Calculated properties

1. lithium cobalt fluoride LiCoF4 in P21/c, monoclinic, uniaxial strain ε = +1% along [010]: DFT-PBE volume 11.2 Å³/atom [measured: unstrained LiCoF4 (P21/c): volume 10.65 Å³/atom (diffraction)]
2. sodium strontium phosphide NaSrP in P-62m, hexagonal, (0001) biaxial strain, ε = +0.5%: PET-MAD-S 1.6 (machine-learned potential) volume 25.5 Å³/atom
3. HfV4C2N3 in R3m, rhombohedral, external pressure of 8 GPa: DFT-PBEsol volume 9.0 Å³/atom
4. lead cadmium sulfide PbCdS2 in R-3m, rhombohedral: DFT (LDA) volume 22.0 Å³/atom
5. B4N3P in Cm, -0.75% biaxial strain in the (001) plane: PET-OMat-S (machine-learned potential) volume 7.3 Å³/atom
6. MgZr2N3Cl in P4/mmm, tetragonal: PET-OMAD-S (machine-learned potential) volume 13.5 Å³/atom
7. hafnium platinum sulfide HfPtS4 in C2/m, monoclinic: rev-vdW-DF2 volume 20.7 Å³/atom
8. gold gallium chloride AuGaCl4 in C2/m, monoclinic: PBE+D3(BJ) volume 23.4 Å³/atom
9. Cs4ZrSnI12 in R-3m, +2.25% biaxial strain in the (11-20) plane: PET-MAD-S 1.6+D3(BJ) (machine-learned potential) volume 44.4 Å³/atom
10. tetragonal perovskite BaPbO3: DFT-PBEsol volume 15.6 Å³/atom [measured: BaPbO3 (C2/m): volume 15.47 Å³/atom (diffraction)]
11. magnesium zinc oxide MgZnO2 in P3m1, trigonal, (0001) biaxial strain, ε = +1%: optB88-vdW volume 12.3 Å³/atom
12. In2Al2P3As in R3m, rhombohedral, (0001) biaxial strain, ε = -1.2%: SevenNet-0 (machine-learned potential) volume 23.9 Å³/atom
13. Mn2PCl in R-3m, at 1.5 GPa: DFT-PBE volume 17.4 Å³/atom
14. HfAu2 in I4/mmm: DFT-PBEsol volume 17.9 Å³/atom
15. BaYAgCuO5 in P4mm, -0.5% biaxial strain in the (001) plane: PET-OMat-S (machine-learned potential) volume 14.0 Å³/atom
16. NbMoS2Se2 in P-6m2, +3% biaxial strain in the (0001) plane: GFN1-xTB (tight binding) (remark: doubtful: it relaxed to a cell whose proportions differ from the given one's by over 8%) volume 18.6 Å³/atom